Compound; Space group; System; Method; Remark; Result; measured
alpha-Pb3V2O8; C2; -; r2SCAN; -; "ρ 7.11 g/cc; energy relative to the most stable decomposition products -4 meV/atom; atomisation energy per atom 5.19 eV/atom"; -
Ba2AlTaO6; P63mc; -; HSE06; -; computed band-gap energy 4.98 eV; -
LiInO2; Fd-3m; -; DD-r2SCANH with spin-orbit coupling; -; computed band-gap energy 5.33 eV; LiInO2 (tetragonal, I41/amd): band gap = 4.0 eV (powder, UV-vis diffuse reflectance)
NaMg6GaS8; Fm-3m; -; r2SCAN; -; V/N 17.8 Å^3/atom; -
CuCo11O11F; C2/m; -; r2SCAN+U; -; E_form -1.19 eV/atom; -
AsSBr; P21/c; (101) facet; r2SCAN+rVV10; -; E_surf 0.22 J/m²; -
tetragonal BiOI; -; -; r2SCAN+D4; -; interlayer sliding barrier 3.93 meV/Å²; -
Zr3Os2Hg2; I4/mmm; -; r2SCAN; -; "ρ 12.87 g/cc; energy relative to the most stable decomposition products 32 meV/atom; atomisation energy per atom 5.29 eV/atom; N(EF) 0.53 per eV per atom"; -
Tl2SiO5; Pnnm; (110) facet; r2SCAN; perhaps lowered by a distortion; E_surf 0.57 J/m²; -
Sc3Bi2I2; R-3m; -; r2SCAN+D4; -; "ρ 6.32 g/cc; energy relative to the most stable decomposition products -1 meV/atom; N(EF) 0.30 per eV per atom"; -
Co3Ni; Pm-3m; -; r2SCAN; -; bulk modulus 213 GPa; -
Rb2Si4O9; P63/m; -; r2SCAN+rVV10; -; E_form -2.90 eV/atom; Rb2Si4O9 (phase not stated): formation enthalpy = -1030 kcal/mol (298 K)
Mo4AuN2; P63/mmc; -; r2SCAN; -; V/N 12.7 Å^3/atom; -
AgBiS2; Fd-3m; -; r2SCAN+rVV10; -; E_form -0.33 eV/atom; AgBiS2 (phase not stated): formation enthalpy = -118.6 kJ/mol (298 K, EMF)
NaAlSnP2; P3m1; -; r2SCAN+rVV10; -; computed band-gap energy 1.53 eV; -
YRuSi; P4/nmm; -; r2SCAN; -; "mean surface energy of the equilibrium morphology 1.32 J/m²; largest {hkl} Wulff area fraction 44 %; flatness of the equilibrium crystal shape 2.09; equilibrium crystal shape (ECS) elongation 1; equilibrium morphology sphericity 0.85; formation energy of a 5 nm nanoparticle -0.662 eV/atom"; -
CsKSn2O3; R-3m; -; HSE06; -; computed band-gap energy 1.63 eV; -
S4O11; P1; -; HSEsol; -; magnetization M 0.00 μB per atom; -
CoAl3O6; R3; neutral Va_O center; r2SCAN+U; -; change in net magnetic moment per vacancy 0.00 Bohr magnetons; -
CaTi2MoN4; P63/mmc; -; r2SCAN; -; magnetization M 0.00 μB per atom; -
RuAl2; I4/mmm; -; r2SCAN; -; magnetization M 0.00 μB per atom; -
Ru5Si; P-62m; -; r2SCAN; -; bulk modulus 310 GPa; -
AgCd2AlS4; I-42m; -; r2SCAN; -; electronic dielectric permittivity εel (r2SCAN meta-GGA) 5.34; -
Y12Hf15N28; R-3m; -; r2SCAN; -; "ρ 9.77 g/cc; energy relative to the most stable decomposition products 27 meV/atom; atomisation energy per atom 7.02 eV/atom; N(EF) 0.19 per eV per atom"; -
Y2Mo3O12; C2/c; -; r2SCAN; -; "G 34 GPa; elastic modulus 90 GPa"; -
Co3Ir2Pt; P3m1; (0001) facet, slab: large; r2SCAN; -; ΔE_ads(H2O) at the r²SCAN level -0.27 eV; -
Hf3SnO8; Pmmm; -; r2SCAN; -; E_form -3.29 eV/atom; -
TiNb3Al8; I4/mmm; -; r2SCAN; the magnetic order is undecided; "maximum local magnetic moment 0.38 Bohr magnetons; net magnetization 0.02 T; absolute DOS spin polarization at EF 11 %; magnetic energy difference ΔE = E_other − EFM (lowest-energy other order) 0.0 meV per magnetic atom"; -
Li4CaW3O12; P2/c; -; r2SCAN; -; bulk modulus 83 GPa; -
RbSnGeSiP3; C2/m; -; r2SCAN+rVV10; -; "G 15 GPa; elastic modulus 37 GPa"; -
Li2MgHf2N4; P63/mmc; -; r2SCAN; -; "ρ 7.89 g/cc; energy relative to the most stable decomposition products 54 meV/atom; atomisation energy per atom 5.55 eV/atom"; -
Er2Os3Ir; P63/mmc; -; r2SCAN; -; V/N 17.6 Å^3/atom; -